{"formula": "Sr2AuAl7", "sg": "P-4m2", "xc": "r2SCAN", "length of lattice vector a [Å]": 4.362, "length of lattice vector c [Å]": 11.41, "mass per unit volume [g/cc]": 4.290, "nearest-neighbor distance averaged over all atoms [Å]": 2.793}
{"formula": "PtRhB2", "sg": "No. 119", "case": "at p = 4.5 GPa", "xc": "r2SCAN", "length of lattice vector a [Å]": 3.767, "length of lattice vector c [Å]": 7.364, "mass per unit volume [g/cc]": 10.16, "nearest-neighbor distance averaged over all atoms [Å]": 1.915}
{"formula": "Cd5HgSe4Te2", "sg": "No. 156", "case": "+4.5% uniaxial strain parallel to [11-20]", "xc": "r2SCAN", "length of lattice vector a [Å]": 4.419, "length of lattice vector c [Å]": 21.54, "mass per unit volume [g/cc]": 5.890, "nearest-neighbor distance averaged over all atoms [Å]": 2.686, "minimum first-shell coordination distance d_min of Cd [Å]": 2.658, "maximum distance from Cd to its first-shell neighbors [Å]": 2.842}
{"formula": "Mg2Zn5S7", "sg": "R3m", "xc": "r2SCAN", "length of lattice vector a [Å]": 3.858, "length of lattice vector c [Å]": 66.56, "mass per unit volume [g/cc]": 3.483, "nearest-neighbor distance averaged over all atoms [Å]": 2.352}
{"formula": "CdZnSeTe", "sg": "No. 24", "case": "at p = 8 GPa", "xc": "HSE06", "length of lattice vector a [Å]": 5.927, "b-axis lattice constant [Å]": 5.943, "length of lattice vector c [Å]": 11.58, "mass per unit volume [g/cc]": 6.259, "nearest-neighbor distance averaged over all atoms [Å]": 2.477, "minimum first-shell coordination distance d_min of Cd [Å]": 2.585}
{"formula": "Zr3S2Se4", "sg": "P3m1", "xc": "r2SCAN+D3(BJ)", "length of lattice vector a [Å]": 3.747, "length of lattice vector c [Å]": 18.20, "mass per unit volume [g/cc]": 4.906, "nearest-neighbor distance averaged over all atoms [Å]": 2.632}
{"formula": "cubic BaFeO3", "sg": "No. 221", "xc": "r2SCAN", "length of lattice vector a [Å]": 3.939, "mass per unit volume [g/cc]": 6.551, "nearest-neighbor distance averaged over all atoms [Å]": 2.133, "minimum first-shell coordination distance d_min of Ba [Å]": 2.786, "maximum distance from Ba to its first-shell neighbors [Å]": 2.786, "experiment": "a = 3.97 Å (cubic perovskite, powder); BaFeO3 (perovskite type): density = 6.303 g/cm³ (X-ray cell volume)"}
{"formula": "AgSnSb", "sg": "No. 46", "xc": "PBEsol", "remark": "doubtful: the k-mesh, or the interpolation on it, may be too coarse", "length of lattice vector a [Å]": 5.713, "b-axis lattice constant [Å]": 7.014, "length of lattice vector c [Å]": 6.963}
{"formula": "Ga", "sg": "No. 166", "case": "at p = 2 GPa", "xc": "r2SCAN", "length of lattice vector a [Å]": 6.917, "mass per unit volume [g/cc]": 5.531, "nearest-neighbor distance averaged over all atoms [Å]": 2.490, "minimum first-shell coordination distance d_min of Ga [Å]": 2.382, "maximum distance from Ga to its first-shell neighbors [Å]": 2.655, "relative volume change [%]": -3.403, "experiment": "Ga (orthorhombic, Cmce) at ambient pressure: density = 5.903 g/cm³ (298 K)"}
{"formula": "CsIn2", "sg": "No. 74", "xc": "r2SCAN", "length of lattice vector a [Å]": 5.381, "b-axis lattice constant [Å]": 9.480, "length of lattice vector c [Å]": 8.619, "mass per unit volume [g/cc]": 5.477, "nearest-neighbor distance averaged over all atoms [Å]": 3.301}
{"formula": "ThOsH6", "sg": "R-3m", "xc": "r2SCAN", "length of lattice vector a [Å]": 4.545, "length of lattice vector c [Å]": 11.63, "mass per unit volume [g/cc]": 10.26, "nearest-neighbor distance averaged over all atoms [Å]": 1.785, "minimum first-shell coordination distance d_min of H [Å]": 1.683, "maximum distance from H to its first-shell neighbors [Å]": 1.683}
{"formula": "InGa5As3Sb3", "sg": "No. 156", "case": "+0.8% equibiaxial strain in (0001)", "xc": "r2SCAN", "length of lattice vector a [Å]": 4.266, "length of lattice vector c [Å]": 20.63, "mass per unit volume [g/cc]": 5.381, "nearest-neighbor distance averaged over all atoms [Å]": 2.560, "minimum first-shell coordination distance d_min of In [Å]": 2.629, "maximum distance from In to its first-shell neighbors [Å]": 2.647}
{"formula": "L12 VRh3", "case": "-0.75% uniaxial strain parallel to [111]", "xc": "r2SCAN", "length of lattice vector a [Å]": 3.768, "mass per unit volume [g/cc]": 11.16, "nearest-neighbor distance averaged over all atoms [Å]": 2.656, "minimum first-shell coordination distance d_min of Rh [Å]": 2.656, "maximum distance from Rh to its first-shell neighbors [Å]": 2.673, "⟨ε_⊥⟩ [%]": 0.152, "experiment": "unstrained VRh3 (L1_2, Pm-3m): a = 3.795 Å"}
{"formula": "RaSnF6", "sg": "R-3", "xc": "r2SCAN", "length of lattice vector a [Å]": 7.539, "length of lattice vector c [Å]": 7.532, "mass per unit volume [g/cc]": 6.165, "nearest-neighbor distance averaged over all atoms [Å]": 2.087, "minimum first-shell coordination distance d_min of Ra [Å]": 2.864, "maximum distance from Ra to its first-shell neighbors [Å]": 2.991}
{"formula": "CdHg3S2Te2", "sg": "No. 38", "xc": "r2SCAN", "length of lattice vector a [Å]": 4.430, "b-axis lattice constant [Å]": 8.852, "length of lattice vector c [Å]": 12.43, "mass per unit volume [g/cc]": 7.044, "nearest-neighbor distance averaged over all atoms [Å]": 2.651}
{"formula": "Sc3GeSe2", "sg": "No. 71", "case": "+1.5% uniaxial strain parallel to [100]", "xc": "r2SCAN", "length of lattice vector a [Å]": 3.935, "b-axis lattice constant [Å]": 5.457, "length of lattice vector c [Å]": 11.63, "mass per unit volume [g/cc]": 4.859, "nearest-neighbor distance averaged over all atoms [Å]": 2.707, "minimum first-shell coordination distance d_min of Se [Å]": 2.732}